First-principles data

SiS2-type BeCl2 was studied in derived from diffusion Monte Carlo on cohesion (with LDA's fixed nodes, against r²SCAN+rVV10), where its reduction in cohesive energy by diffusion Monte Carlo equals 0.16 eV per atom.
Within DFT (PBE), the rubidium arsenide RbAs (P2_12_12_1) is found to have a volume of 36.5 Å³ per atom. Experimentally, RbAs (P212121) has a volume of 34.27 Å³/atom (diffraction).
Within DFT (r2SCAN), Bi2GdO4Br (P4/mmm) is found to have a K0 of 73 GPa.
MnLiGeF7 (P3) was studied in r²SCAN+rVV10 (remark: the magnetic order is undecided), where its maximum local moment m_max equals 4.23 μ_B, its μ_0M_s equals 0.17 T and its E(lowest non-FM order) − E(FM) equals -15.5 meV per magnetic atom.
Ti2Mo2AlC3 (P63/mmc) was studied in DFT (r2SCAN), where its density ρ equals 6.28 g/cm³, its energy of cohesion equals 6.53 eV per atom and its N(EF) equals 0.34 per eV per atom. In experiments on it, the density is 6.15 g/cm³ (ceramic, 99% dense).
the cesium holmium sulfide CsHoS2 (P6_3/mmc) was studied in the Hubbard-I limit (on PBEsol, with multiplets scaled to measurement), where its f-ion valence in the Hubbard-I approximation equals 3 and its Hubbard-I excitation energy for fⁿ → fⁿ⁺¹ + valence-band hole equals 4.2 eV.
La2TmMg intermetallic (P4/mmm) was studied in DFT (PBE) (remark: 4f moments left out), where its net magnetization equals 0.00 μB/atom.
O2-LiCoO2 (P63mc) was studied in hybrid DFT (HSE06), where its calculated energy band gap equals 4.25 eV.
Within DFT (r2SCAN), NaNd2RuO6 (P21/c) is found to have a density ρ of 6.55 g/cm³ and a signed distance to the hull of all other phases (positive above) of -31 meV/atom.
the beryllium zirconium nitride BeZrN2 (P3m1) was studied in DFT (PBE), where its net magnetization equals 0.00 μB/atom.
the francium beryllium vanadium fluoride Fr2BeVF6 (Pmc2_1) was studied in r²SCAN+U, where its E(lowest non-FM order) − E(FM) equals -220.9 meV per magnetic atom.
CsK2Cd3Sb3 (P63/mcm) was studied in hybrid DFT (HSE06), where its calculated energy band gap equals 0.81 eV.
Within HSEsol, the potassium sodium scandium arsenide K2NaScAs2 (Ibam) is found to have a volume of 28.7 Å³ per atom.
quadruple perovskite Cr4Mn3LaO12 was studied in PBEsol+DMFT at 600 K, where its spectral weight on magnetic ions normalised to the total at the poorer edge of the DMFT energy gap, assigned 0 if there is no gap or a broad band sets it equals 46 % and its mean long-time local moment on manganese in dynamical mean-field theory equals 3.9 μ_B.
Within DFT (r2SCAN), B-Nb2O5 (C2/c) is found to have a net magnetization of 0.00 μB/atom.
the iridium vanadium fluoride IrVF6 (R-3) was studied in r²SCAN+U (remark: the magnetic order is undecided), where its maximum local moment m_max equals 1.55 μ_B, its μ_0M_s equals 0.00 T and its E(lowest non-FM order) − E(FM) equals -0.5 meV per magnetic atom.
Within r²SCAN+rVV10, EuSO4 (R3m) is found to have a density ρ of 5.21 g/cm³, a signed distance to the hull of all other phases (positive above) of 99 meV/atom and an energy of cohesion of 5.13 eV per atom. Experiment gives EuSO4 (BaSO4 type, Pnma) a density of 5.409 g/cm³ (X-ray diffraction).
orthorhombic PbCsBr3 was studied in a fit to the RPA's screening (on r²SCAN's bands), where its range-separation parameter μ equals 1.10 Å⁻¹.
K2MgCrCl6 (I4/mmm) was studied in r²SCAN+U+rVV10, where its net magnetization equals 0.40 μB/atom.
Within DFT (r2SCAN), RbFe2F6 (Pnma) is found to have a volume of 14.5 Å³ per atom. Experiment gives RbFe2F6 (Pnma) a volume of 14.78 Å³/atom (296 K, diffraction).
TeS2 (P-3m1) was studied in r²SCAN+rVV10, where its ΔEf equals 0.08 eV per atom.
the lithium zinc oxide Li6Zn5O8 (F222) was studied in hybrid DFT (HSE06), where its calculated lowest direct bandgap equals 3.70 eV.
Within DFT (r2SCAN), the manganese gallium nitride Mn3GaN (P4/mmm) is found to have a density ρ of 6.73 g/cm³, a signed distance to the hull of all other phases (positive above) of 21 meV/atom, an energy of cohesion of 3.85 eV per atom and a N(EF) of 0.30 per eV per atom.
Within r²SCAN+rVV10, the titanium copper telluride Ti6Cu2Te (Fmmm) is found to have a volume of 16.3 Å³ per atom.
Within PET-MAD, harmonic (on a structure that the potential relaxed and DFT didn't), Hf2MoRe3 intermetallic (Amm2) is found to have a MLIP-predicted lowest ω_opt(Γ) (< 0 if imaginary) of 71 cm⁻¹, a MLIP highest zone-center phonon frequency without the non-analytical correction of 323 cm⁻¹, a lowest phonon frequency at cell-doubling wavevectors from a machine-learning potential (negative if imaginary) of 36 cm⁻¹, a MLIP minimum phonon frequency ω_min (negative if imaginary, otherwise 0) of 0 cm⁻¹, a maximum phonon frequency (machine-learning potential) of 323 cm⁻¹ and an average vibrational frequency calculated with a machine-learned force field of 129 cm⁻¹.
CdV2O5Cl2 (P21/m) was studied in r²SCAN+rVV10, where its shear modulus G equals 18 GPa and its tensile modulus equals 46 GPa.
Within DFT (r2SCAN), Ti2RuRh intermetallic (Fm-3m) is found to have a calculated energy band gap of 0.00 eV.
Within hybrid DFT (HSE06), Y3O6B (R3c) is found to have a calculated energy band gap of 4.68 eV.
Lu2Ba3O5Cl2 (I4/mmm) was studied in hybrid DFT (HSE06), where its net magnetization equals 0.00 μB/atom.
Within a learned potential, which relaxed it where DFT didn't, LiGdMg7Ru intermetallic (P4/mmm) is found to have a volume from machine-learning force field relaxation without DFT refinement of 21.63 Å³ per atom, a ΔEf (MLIP-only relaxation) of 0.036 eV per atom and an energy above hull after MLIP-only relaxation of 111 meV/atom.
RbAsO2 (Ibam) was studied in r²SCAN+rVV10, where its density ρ equals 3.77 g/cm³, its signed distance to the hull of all other phases (positive above) equals 30 meV/atom and its energy of cohesion equals 4.05 eV per atom.
the cobalt manganese fluoride CoMn2F6 (C2/m) was studied in PBE+U, where its calculated energy band gap equals 3.10 eV.